Formula	Symmetry	Functional	Result	observed
BiSbCl2	C2/m	r²SCAN+rVV10, averaged at 300 K	mean hole effective mass mh* 0.57 m0	-
Nb3LiK4O10	Cm	r2SCAN	formation energy from the elements -2.54 eV/atom	-
BiCa4Se2Br	Cmmm	r²SCAN+rVV10	formation energy from the elements -1.85 eV/atom	-
Hf4BiTe3	P-6m2	rev-vdW-DF2	net magnetization 0.00 μB/atom	-
zinc silicon diarsenide	P-42c	HSE06	formation energy from the elements -0.25 eV/atom	ZnSiAs2 (I-42d): formation enthalpy -92.9 kJ/mol
Cs2PtF6	P-3m1	r²SCAN+rVV10	ρ 5.92 g/cm^3; energy relative to competing phases -74 meV atom⁻¹; E_coh 3.89 eV/atom	-
K2SnF6	P42/mnm	a symmetry test for piezoelectricity	largest ratio of the squared effective piezoelectric coefficient e31,f to the absolute permittivity 0.0 GPa; hydrostatic piezoelectric coefficient dh 0.0 pC/N; maximum shear piezoelectric coefficient 0.0 pC/N; maximum thickness-shear electromechanical coupling coefficient k² 0.0 %	-
CoLaGe3	I4mm	PBEsol	bulk resistivity at room temperature 25.8 μΩ·cm	-
Ba3Hg10In	Immm	r²SCAN+rVV10	maximum directional plasma frequency ωp,max 3.32 eV; range of the plasma energy ħω_p over all directions (highest minus lowest) 0.78 eV	-
ThPtSi3	I4mm	r²SCAN with the coupling to phonons	linear specific heat coefficient at the r2SCAN level 5.53 mJ/(mol K²)	-
barium metaniobate	P4	r2SCAN	computed lowest direct bandgap 3.10 eV	BaNb2O6 (C2221): band gap 3.77 eV (powder, diffuse reflectance)
CdMg2Sr	Fm-3m	PBEsol	formation energy from the elements -0.10 eV/atom	-
oxovanadium(IV) hydroxide	Amm2	r²SCAN+D4	net magnetization 0.00 μB/atom	-
PbCaBr4	Fdd2	r2SCAN	electron effective mass in the lightest direction 0.52 m0; heaviest principal electron mass 8.60 m0; electron density-of-states effective mass 1.85 m0; energy separation to the next conduction band at the CBM 0.32 eV; smallest splitting between the lowest and next conduction bands near the conduction band minimum 0.00 eV; lowest hole effective mass in any crystal direction 1.09 m0	-
FeLi4Sb2	Cm	r2SCAN	max. atomic moment 3.27 μB; saturation magnetic polarisation Js 0.00 T; energy by which FM order is favored over the best competing order -67 meV per magnetic atom	-
Nb3Zr	P4/nmm	PBEsol	net magnetization 0.00 μB/atom	-